Simulation summary

Calculations on LiTi<sub>2</sub>N<sub>3</sub> in Immm, no. 71 (nonmagnetic calculation) with r²SCAN yield a volume of 12 Å³/atom. With rev-vdW-DF2, we obtain for AlAsS<sub>4</sub> in I-4, no. 82 a net magnetic moment of 0.0 μB/atom. With r²SCAN, we obtain for Sr<sub>4</sub>MgRe<sub>2</sub>O<sub>12</sub> in R-3m, no. 166 a net magnetic moment of 0.0 μB/atom. Calculations on Rb2ZrBr6 in Fm-3m with r²SCAN+rVV10 yield a hole mass in the heaviest direction of 1.48 mₑ, a holes' distance to the next band at their edge of 0.00 eV, an electrons' least distance to the next band, among the states near their edge of 0.00 eV, a holes' least distance to the next band, among the states near their edge of 0.00 eV, a distance from the electrons' edge to the other spin's of 0.00 eV and a distance from the holes' edge to the other spin's of 0.00 eV. With DD-RSH-CAM with spin-orbit coupling, we obtain for SrLa4Ti4O15 in P321 a calculated band gap of 5.2 eV. As measured, SrLa4Ti4O15 (P-3c1) has a band gap of 3.82 eV (powder, diffuse reflectance onset). Calculations on Ni(OH)2 in P-3m1 with r²SCAN yield a density of 4.01 g/cm³, an energy above competing phases of 5 meV/atom and a cohesive energy of 4.10 eV/atom. Experiment gives it a density of 3.95 g/cm³ (theophrastite, calculated from X-ray cell). Calculations on BS<sub>2</sub> in Cm, no. 8 with r²SCAN with independent particles and HSE06's gap, where absorption reaches 1 per μm (remark: by direct transitions alone, 0.73 eV above the indirect gap) yield a photon energy at which absorption reaches 1 per μm of 4.02 eV. Calculations on Rb<sub>2</sub>TiO<sub>3</sub> in P2<sub>1</sub>/m, no. 11 with r²SCAN yield a static dielectric constant of 11.